First-principles data

MgSbS (Pmn21) | AM05 | density of states within about 0.2 eV of the Fermi level: 0.287 states/eV per atom
tetragonal AgGa2BiSe2 (I-4m2, no. 119) | r2SCAN+rVV10 | density of states within about 0.2 eV of the Fermi level: 0.076 states/eV per atom
orthorhombic ordered W0.25Mo0.75N (Pmm2, no. 25) | LDA+SOC | density of states within about 0.2 eV of the Fermi level: 0.549 states/eV per atom
anti-CdI2-type Ti2O | r2SCAN+D3(BJ)-ATM | density of states within about 0.2 eV of the Fermi level: 0.320 states/eV per atom | mean Fermi velocity: 4.265 10⁵ m/s
tetragonal Co2PdPt5 (I4/mmm, no. 139), +2.4% axial strain along [001] at fixed cross-section | MS0 | density of states within about 0.2 eV of the Fermi level: 1.494 states/eV per atom | spin polarisation near the Fermi level: -55.74 % | largest spin moment on one atom: 2.291 μB
tetragonal SrCdSi (I-4m2, no. 119) | rev-vdW-DF2 | density of states within about 0.2 eV of the Fermi level: 0.544 states/eV per atom
Ag3Pt4Zn (I4/mmm) | DFT-LDA | density of states within about 0.2 eV of the Fermi level: 0.503 states/eV per atom
cubic CrCo2In (Fm-3m, no. 225), cell parameters taken from TiCo2In | DFT-LDA | density of states within about 0.2 eV of the Fermi level: 1.385 states/eV per atom | mean Fermi velocity: 1.163 10⁵ m/s | spin polarisation near the Fermi level: 81.08 % | largest spin moment on one atom: 1.712 μB
cubic Nb2TiMo (Fm-3m, no. 225) | GGA-PBEsol | density of states within about 0.2 eV of the Fermi level: 1.451 states/eV per atom | mean Fermi velocity: 4.487 10⁵ m/s | shear modulus (Hill average): 38.44 GPa | Young's modulus (Hill average): 107.9 GPa | elastic constant C11: 266.2 GPa | elastic constant C12: 145.1 GPa
tetragonal Ti3NbZn2 (P4/mmm, no. 123) | HSE | density of states within about 0.2 eV of the Fermi level: 0.856 states/eV per atom
Zr3TiIn2C2 (P3m1) | r2SCAN+SOC | density of states within about 0.2 eV of the Fermi level: 0.272 states/eV per atom
tetragonal Zr2ZnAl (P4/mmm, no. 123) | optPBE-vdW | density of states within about 0.2 eV of the Fermi level: 0.828 states/eV per atom | mean Fermi velocity: 3.282 10⁵ m/s
orthorhombic TaPd2 (Immm, no. 71), under uniaxial strain of -1.5% in the [001] direction | OFR2 | density of states within about 0.2 eV of the Fermi level: 0.586 states/eV per atom | mean Fermi velocity: 5.309 10⁵ m/s | energy relative to the unstrained cell: 2.908 meV/atom | uniaxial stress, positive in tension: -4.092 GPa
trigonal Ta2Ti3VC3 (P3m1, no. 156) | r2SCAN+D3(BJ) | density of states within about 0.2 eV of the Fermi level: 0.713 states/eV per atom
orthorhombic HgSn3Te3Se (Amm2, no. 38), cell parameters taken from PbSn3Te3Se | HSE | density of states within about 0.2 eV of the Fermi level: 0.025 states/eV per atom
hexagonal Ru2Si3 (P6_3/mmc, no. 194) | AM05 | density of states within about 0.2 eV of the Fermi level: 0.525 states/eV per atom
tetragonal TiIrRhIn (I-4m2, no. 119), +1% (001) biaxial strain, out-of-plane dimension fixed | SCAN | density of states within about 0.2 eV of the Fermi level: 0.284 states/eV per atom | mean Fermi velocity: 6.461 10⁵ m/s
tetragonal CuMnAs (P4/nmm, no. 129), ε_biax = -1% in the (001) plane | r²SCAN (remark: not the ground state; doubtful: it relaxed to a cell whose proportions differ from the given one's by over 8%) | density of states within about 0.2 eV of the Fermi level: 0.398 states/eV per atom | spin polarisation near the Fermi level: -21.28 % | largest spin moment on one atom: 4.168 μB | energy relative to the unstrained cell: 1.310 meV/atom | mean in-plane stress, positive in tension: -1.204 GPa; vs measured: CuMnAs (tetragonal Cu2Sb type, P4/nmm): ordered moment = 3.6 μB (film, for Mn, 300 K, neutron diffraction)
tetragonal LaFeSi3 (I4mm, no. 107) | LAK | density of states within about 0.2 eV of the Fermi level: 0.474 states/eV per atom
Zr4Al (I4/m) | PBEsol+SOC | density of states within about 0.2 eV of the Fermi level: 1.267 states/eV per atom
hexagonal ZrCuAl (P6_3/mmc, no. 194), cell parameters taken from TiCuAl | GGA-PBEsol | density of states within about 0.2 eV of the Fermi level: 0.690 states/eV per atom | Drude plasma energy (mean over directions): 5.345 eV | Drude plasma energy (in the basal plane): 3.154 eV | Drude plasma energy (along c): 8.111 eV | resistivity times mean free path, ρλ (mean over directions): 8.378 10⁻¹⁶ Ω m² | resistivity times mean free path, ρλ (in the basal plane): 22.00 10⁻¹⁶ Ω m²
rhombohedral LaAuCuGa (R3m, no. 160) | SG4 | density of states within about 0.2 eV of the Fermi level: 0.661 states/eV per atom | mean Fermi velocity: 3.971 10⁵ m/s
orthorhombic WPd2 (Immm, no. 71), ε_biax = +1% in the (001) plane | HSE | density of states within about 0.2 eV of the Fermi level: 0.416 states/eV per atom | mean Fermi velocity: 6.669 10⁵ m/s | energy relative to the unstrained cell: 4.770 meV/atom | mean in-plane stress, positive in tension: 5.092 GPa
Ti2PtAl3 (P3m1) | BLYP | density of states within about 0.2 eV of the Fermi level: 0.612 states/eV per atom